First-principles data

Crystal  Symmetry  System  Functional  Remark  Result  lab value
AlB2-type ScB₂  P6/mmm  +1.6% biaxial strain parallel to (0001), zero out-of-plane strain  HSE12s  without LO-TO splitting  highest Γ-point phonon frequency 794 1/cm  -
Li₂ScYSe₄ (lithium scandium yttrium selenide)  P2/m  -  HSE06  -  calculated E_gap 2.22 eV  -
CdGaSbTe  R3m  (0001) in-plane biaxial strain of +0.75%  B3PW91  -  cell volume per atom 32.5 Å³/atom  -
Sr-Ag-In compound SrAgIn  Imm2  (001) in-plane biaxial strain of -2.25%  PET-OMAD-S (machine-learned potential)  without LO-TO splitting  highest Γ-point phonon frequency 143 1/cm  -
InAlN2  P3m1  -  HSE06  -  calculated E_gap 2.17 eV  Al0.5In0.5N (alloy, wurtzite, P63mc): optical gap = 2.56 eV (film, sputtered on sapphire, degenerate n-type 10^20-10^21 cm-3, Burstein-Moss shifted)
HfZr2TiO8  Pm  -  PBEsol  -  unit-cell edge length a 6.344 angstrom; unit cell dimension b 3.947 angstrom; c 9.462 angstrom; calculated density 3.763 g/cm3; ⟨dNN⟩ 1.931 angstrom; conventional-cell β 90.07 °  -
NaAgF₆ (sodium silver fluoride)  R3̄m  1.5 GPa  PET-OMat-S (machine-learned potential)  -  cell volume per atom 13.5 Å³/atom  -
YZrF₆ (yttrium zirconium fluoride)  Fm3̄m  -  r2SCAN  -  cell volume per atom 19.7 Å³/atom  -
LiMgPtP (lithium magnesium platinum phosphide)  F4̄3m  -  PET-MAD-S 1.6 (machine-learned potential)  -  bulk modulus 92 GPa  -
TiMo₅Sb₂ (titanium molybdenum antimonide)  P4̄m2  -  MACE-MPA-0 (machine-learned potential)  -  C44 43.92 GPa; Hill-averaged Poisson ratio 0.372; longitudinal wave speed cL in a polycrystal 5.563 km s⁻¹; shear sound speed (polycrystalline) 2.507 km s⁻¹; elastic Debye temperature θD 330.3 K  -
ordered AlP₀.₂₅As₀.₂₅Sb₀.₅  Pmm2  -  PBEsol  without LO-TO splitting  highest Γ-point phonon frequency 391 1/cm  -
Sc₃Cu₃SiGe₂  P6̄2m  -  optPBE-vdW  -  calculated E_gap 0.00 eV  -
SrCuSeF  P4/nmm  -  HSE06  -  cell volume per atom 18.4 Å³/atom  volume = 18.25 Å³/atom (diffraction)
ordered MgBr₀.₅I₁.₅  Pm  -  r²SCAN+rVV10  -  calculated E_gap 4.13 eV  -
MgGeZn₂O₄  Pmm2  at the lattice parameters of MgSnZn₂O₄  r²SCAN+rVV10  -  lowest zone-center optical phonon frequency (negative if imaginary) 85.90 1/cm  -
CaIn₂O₄ (calcium indium oxide)  Fd3̄m  -  HSE06  -  calculated lowest direct bandgap 3.565 eV  CaIn2O4 (Pnma): band gap = 3.2 eV (powder, approximate, RuO2-loaded photocatalyst)
Ta₂GaC (tantalum gallium carbide)  R3̄m  -  PBEsol  -  unscreened plasma frequency along c 5.023 eV; bulk resistivity × MFP, directional mean 11.34 10⁻¹⁶ Ω m²; product of resistivity and electron mean free path in the ab plane 10.79 10⁻¹⁶ Ω m²; ρλ product along [001] 12.63 10⁻¹⁶ Ω m²; ΔE (vs. R3m phase) 97.03 meV/atom; Hill-averaged Poisson ratio 0.332  -
KAlSi  P63/mmc  -  PET-OMat-S+D3(BJ) (machine-learned potential)  -  C44 13.12 GPa; Hill-averaged Poisson ratio 0.205; longitudinal wave speed cL in a polycrystal 5.869 km s⁻¹; shear sound speed (polycrystalline) 3.575 km s⁻¹; elastic Debye temperature θD 389.7 K  -
Hf2SSe3  P-1  on the lattice of Ti2SSe3  r²SCAN+rVV10  -  lowest zone-center optical phonon frequency (negative if imaginary) 62.08 1/cm  -
NbPtMo₂S₈ (niobium platinum molybdenum sulfide)  P6̄m2  -  r²SCAN+D3(BJ)  -  DOS within ~0.4 eV of EF 0.384 states/eV per atom; G_VRH 28.02 GPa; polycrystalline Young's modulus (Hill) 71.53 GPa; C11 174.1 GPa; C12 71.20 GPa; C13 12.94 GPa  -
Nb-V-Ni compound NbV₃Ni₂  Fmm2  at the lattice parameters of Ta₃NbNi₂  r2SCAN  -  lowest zone-center optical phonon frequency (negative if imaginary) 86.54 1/cm  -
YAg₃P (yttrium silver phosphide)  P4mm  at the lattice parameters of YPt₃P  PBEsol  -  DOS within ~0.2 eV of EF 0.373 states/eV per atom; Drude plasma energy ħω_p averaged over directions 4.550 eV; in-plane Drude plasma frequency 4.421 eV; unscreened plasma frequency along c 4.797 eV; bulk resistivity × MFP, directional mean 15.71 10⁻¹⁶ Ω m²; product of resistivity and electron mean free path in the ab plane 14.93 10⁻¹⁶ Ω m²  -
ordered Mg₀.₅Cd₀.₂₅Zn₀.₂₅O  I4̄2m  (001) in-plane biaxial strain of +1.6%  PBEsol  without LO-TO splitting  highest Γ-point phonon frequency 514 1/cm  -
Ga₄Al₂AsSb₅  P3m1  -  PBEsol  -  bulk modulus 54 GPa  -